Q: What does WC give for the Zr-Nb compound Zr$_2$Nb in I4/mmm (lattice fixed to that of Ta$_2$Nb)?
A: The DOS within ~0.2 eV of E$_F$ is 1.469 states/eV per atom and the mean Fermi speed is 4.139 10⁵ m/s.

Q: What does HISS give for the Ni-Bi compound NiBi$_2$ in C2/m (under uniaxial strain of +2.4% in the [001] direction)?
A: The calculated bandgap is 0.0 eV.

Task: estimate the r2SCAN result for RbKS5 in Cm.
Answer: electron band mass 0.94 m_0

Q: What does PBEsol give for Mg2Zn3Se4Te in Imm2 (at 8 GPa) (remark: without LO-TO splitting)?
A: The ω$_{max}$(Γ) is 373 cm-1.

Task: estimate the HSE12 result for Y$_6$O (yttrium oxide) in P$\bar{3}$1m.
Answer: DOS within ~0.2 eV of E$_F$ 1.041 states/eV per atom

Q: What does r2SCAN give for NbRuIrCo in Pmmm (at 3 GPa) (remark: without LO-TO splitting)?
A: The ω$_{max}$(Γ) is 213 cm-1.

Task: estimate the HISS result for Mo4Ru in I4/m.
Answer: calculated bandgap 0.0 eV

Q: What does PBEsol give for Ba4Pd4TeSe3 in Imm2?
A: The volume per atom is 26 Å³ per atom.

Q: What does r2SCAN give for CdGa4P4Se in R3m (+1% uniaxial strain along [0001])?
A: The strain energy E$_s$ is 1.027 meV/atom and the tension-positive uniaxial stress is 1.523 GPa.

Task: estimate the r2SCANh result for ZnIn$_2$Se$_4$ (zinc indium selenide) in I$\bar{4}$.
Answer: calculated direct band gap 2.017 eV
In experiments on it, the smallest direct gap is 1.82 eV (thiogallate, 300 K, optical).

Q: What does MS1 give for As1 Ga3 In1 P1 Sb2 in Pmm2?
A: The volume per atom is 27 Å³ per atom.

Task: estimate the r2SCAN result for the Lu-Ag-Al compound LuAg$_2$Al in Fm$\bar{3}$m.
Answer: crystal density 9.236 g/cc, mean nearest-neighbor separation 2.900 Å, unit-cell parameter a 6.697 Å and average distance from the Lu site to its 8 nearest neighbors 2.900 Å

Q: What does AK13 give for LuAlWO$_6$ (lutetium aluminum tungsten oxide) in P312?
A: The hole effective mass (harmonic mean over directions) is 2.051 m_0.

Task: estimate the PBEsol result for NaLuS$_2$ (sodium lutetium sulfide) in R$\bar{3}$m.
Answer: formation energy per atom -1.8 eV/atom

Task: estimate the PBEsol result for As3 N1 Y4 in Pm$\bar{3}$m.
Answer: Debye temperature from elastic constants 395.0 K

Task: estimate the HISS+SOC result for Au2 Cs2 K1 P2 Rb1 in Pm (remark: without LO-TO splitting).
Answer: ω$_{max}$(Γ) 312 cm-1

Q: What does HSE06 give for GaAlN$_2$ (gallium aluminum nitride) in R$\bar{3}$m (+1.5% [0001]/[1$\bar{1}$00] shear strain)?
A: The calculated bandgap is 3.6 eV.

Task: estimate the PBEsol result for ScInO3 in Pmn21.
Answer: orientationally averaged electronic relative permittivity ε$_r$,∞ 5.645 and mean long-wavelength refractive index 2.376

Q: What does r2SCAN+D3(BJ)-ATM give for Al1 O4 P1 in P2$_1$ ((001)-plane biaxial strain: -2.4%)?
A: The volume per atom is 14 Å³ per atom.
In experiments on unstrained Al1 O4 P1 (P3121), the volume is 12.89 Å³/atom (diffraction).

Q: What does HSE06 give for tetragonal WO$_3$ in P4/ncc (under uniaxial strain of +1.5% in the [110] direction)?
A: The calculated bandgap is 1.7 eV.
In the lab, WO3 (P21/c) shows a band gap of 2.7 eV (n-type).

Q: What does LAK give for CoNi$_2$Ge$_3$ (cobalt nickel germanide) in P4/mmm (remark: doubtful: it includes the strain energy of another functional's geometry)?
A: The formation energy per atom is 0.2 eV/atom.

Q: What does PET-OMAD-S+D3(BJ) (machine-learned potential) give for ZrSnPtS$_6$ (zirconium tin platinum sulfide) in P3m1 (remark: doubtful: it relaxed to a cell whose proportions differ from the given one's by over 8%)?
A: The minimum optical phonon frequency ω$_{min}$ at the Γ point (imaginary modes negative) is 37.93 cm-1.

Task: estimate the LAK result for BaCaZn$_2$Si$_2$ (barium calcium zinc silicide) in P$\bar{3}$m1.
Answer: DOS within ~0.2 eV of E$_F$ 0.165 states/eV per atom

Q: What does PET-OMAD-S (machine-learned potential) give for Ru5Pt3 in P-6m2?
A: The compression modulus is 298 GPa.